First-principles data

r2SCAN run on intermetallic V6AuGa [Pm-3, no. 200] finished: D_calc = 8.36 g/cc, E_hull (compound itself excluded from the hull) = 16 meV/atom, cohesive energy of the solid = 4.47 eV atom⁻¹, D(E_F) = 1.13 per eV per atom
r2SCAN run on intermetallic V6MnGa [Pm-3, no. 200] finished: shear modulus = 97 GPa, Young's modulus of elasticity = 244 GPa
r2SCAN+rVV10 run on intermetallic La2Ni2Zn [Immm, no. 71] finished: calculated energy band gap = 0.00 eV
r2SCAN run on intermetallic NiRh2Zn3 [P-3m1, no. 164] finished: r2SCAN plasma frequency = 5.60 eV, electrical resistivity of a square nanowire 8 nm wide at 300 K (r2SCAN) = 16.2 μΩ·cm, ρ_ph(77 K) from Ziman's formula with r2SCAN = 0.88 μΩ·cm, r2SCAN Drude scattering time τ at 300 K = 30.1 fs, r2SCAN phonon-limited TCR at 300 K = 0.357 % per K, ratio of the largest to the smallest principal resistivity = 1.25
r2SCAN run on scandium iridium oxide (ScIrO4) [P2/c, no. 13] finished: max. atomic moment = 0.70 μB, volume magnetization μ_0M = 0.00 T, spin polarization ratio at the Fermi energy (absolute value) = 0.00 %, lowest energy among non-FM spin configurations, referenced to FM = -25 meV per magnetic atom
phonons alone in PBEsol, with the spins held in order, at 300 K run on Fe4Pt [I4/m] finished: electron mean free path due to electron-phonon scattering at 300 K = 37.9 nm, phonon-limited electrical resistivity at 300 K = 4.22 μΩ·cm
derived from displacements and Berry phases for the dielectric response (r2SCAN+U) run on nickel cobalt vanadium oxide (NiCoV4O12) [C2, no. 5] finished: average frequency of the IR-active modes = 246 1/cm
r2SCAN+U run on double perovskite Ba2MgMoO6 finished: B_0 = 134 GPa
Meep, on r2SCAN with the gap of HSE06 run on cubic perovskite BaSnO3 finished: flat-lens zone efficiency η under 365 nm illumination = 41.3 %
r2SCAN run on MAX-phase V2GaC finished: fraction of the positive contribution to thermal expansion canceled by modes with negative Grüneisen parameters at 300 K (r2SCAN) = 0.00 %, α_V/3 at 300 K (r2SCAN, full QHA) = 7.7 ×10⁻⁶ K⁻¹
HSE06 run on FeSbTe [P21/c] finished: calculated lowest direct bandgap = 1.06 eV
r2SCAN run on K2UO4 [I4/mmm] finished: formation energy from the elements = -2.85 eV atom⁻¹ [expt.: formation enthalpy -1920 kJ/mol (298.15 K, solution calorimetry)]
r2SCAN run on iridium palladium boride (IrPdB) [Fdd2, no. 43] finished: B_0 = 249 GPa
HSE06 run on LuInO3 [P63cm] finished: calculated lowest direct bandgap = 3.60 eV, D_calc = 8.27 g/cc, E_hull (compound itself excluded from the hull) = 25 meV/atom [expt.: density 8.3 g/cm³]
r2SCAN run on β-Lu2Si2O7 finished: D_calc = 6.24 g/cc, E_hull (compound itself excluded from the hull) = -20 meV/atom, cohesive energy of the solid = 6.93 eV atom⁻¹ [expt.: density 6.23 g/cm³ (thortveitite type, monoclinic)]
linear response in r2SCAN run on aluminum hafnium nitride (AlHf4N3) [P63/mmc, no. 194] finished: electron-phonon coupling strength = 0.41
r2SCAN run on iron antimonide (FeSb4) [C2/m, no. 12], no spin finished: average volume per atom = 25.1 A^3/atom
r2SCAN+rVV10 run on CaCd7Te8 [F-43m] finished: max. AOFM for longitudinal acoustic waves = 14.58 10⁻¹⁵ s³/kg, highest value of the Brillouin figure n⁷p²/(ρv) = 0.2 10⁻⁹ m² s/kg, pressure derivative of the average refractive index (dn/dP) = -5.75 10⁻³ per GPa, highest photoelastic stress coefficient = 58.63 per TPa
r2SCAN+rVV10 run on intermetallic In3GaBi4 [P-43m, no. 215] finished: D_calc = 8.02 g/cc, E_hull (compound itself excluded from the hull) = 85 meV/atom, cohesive energy of the solid = 2.59 eV atom⁻¹, D(E_F) = 0.55 per eV per atom
a fit to the RPA's screening (on r2SCAN's bands) run on yttrium aluminum oxide (YAl3O6) [C2/c, no. 15] finished: range-separation parameter μ = 1.44 Å⁻¹
Ziman's formula (on r2SCAN's electron-phonon coupling, with PBEsol's spin-orbit correction) run on intermetallic YPtIn [P-62m, no. 189] finished: temperature coefficient of the phonon-limited resistivity at 300 K (r2SCAN, with any spin-orbit correction) = 0.349 % per K
r2SCAN+rVV10 run on intermetallic RbTl2Sn2 [I4/mmm, no. 139], (211) surface plane finished: work function Φ = 3.45 eV
r2SCAN run on Ca4Sb2O9 [P-3c1, no. 165] finished: D_calc = 4.46 g/cc, E_hull (compound itself excluded from the hull) = 17 meV/atom, cohesive energy of the solid = 5.17 eV atom⁻¹
r2SCAN+rVV10 run on BiInS2 [Pmc21] finished: B_0 = 35 GPa
r2SCAN+rVV10 run on potassium niobium chloride (K2Nb3Cl9) [C2/m, no. 12] finished: formation energy from the elements = -1.83 eV atom⁻¹
r2SCAN run on lithium gadolinium ruthenium oxide (LiGd2RuO6) [P21/c, no. 14] finished: net magnetization = 0.00 μB/atom
PBEsol run on intermetallic ZrRh2Au [P4/mmm, no. 123] finished: shear modulus = 101 GPa, Young's modulus of elasticity = 262 GPa
r2SCAN run on Ti2CAs [P63/mmc, no. 194] finished: ρ_ph(300 K) along the best-conducting direction (r2SCAN) = 30.49 μΩ·cm, resistivity ratio of the least conductive to the most conductive direction at the r2SCAN level = 1.56, ρ_ph(77 K) from Ziman's formula with r2SCAN = 3.46 μΩ·cm, r2SCAN phonon-limited TCR at 300 K = 0.424 % per K, r2SCAN Drude scattering time τ at 300 K = 7.2 fs, r2SCAN plasma frequency = 4.13 eV
r2SCAN run on LaAu4Sn12 [Im-3] finished: D_calc = 8.81 g/cc, E_hull (compound itself excluded from the hull) = 22 meV/atom, cohesive energy of the solid = 3.55 eV atom⁻¹, D(E_F) = 0.31 per eV per atom
r2SCAN run on pseudobrookite MgTi2O5 finished: D_calc = 3.66 g/cc, E_hull (compound itself excluded from the hull) = -2 meV/atom, cohesive energy of the solid = 6.44 eV atom⁻¹ [expt.: density 3.66 g/cm³ (theoretical full density)]
r2SCAN+rVV10 run on TiAsTe [Immm], (010) surface finished: work function Φ = 5.00 eV
Boltzmann equation in the hybrid HSE06, with Zn's mass set to 24.3 run on zinc hafnium nitride (ZnHfN2) [P3m1, no. 156], temperature: 300, mass of: Zn, mass: 24.3 finished: coherence fraction κ_C/κ_L at 300 K (HSE06 phonon BTE, one element's mass changed) = 1.57 %, four-phonon scattering fraction for heat-carrying phonons at 300 K (BTE, HSE06, one element's mass changed) = 8.7 %, MFP above which phonons carry half of the heat at 300 K (HSE06 Boltzmann transport, mass of one element altered) = 95.7 nm, lattice thermal conductivity along the a axis at 300 K from the Boltzmann transport equation using HSE06, with the mass of one element altered = 13.67 W/(m·K), lattice thermal conductivity along the b axis at 300 K from the Boltzmann transport equation in HSE06 with the atomic mass of one element changed = 13.67 W/(m·K), lattice thermal conductivity along the c axis at 300 K (BTE, HSE06) with the atomic mass of one element altered = 14.18 W/(m·K)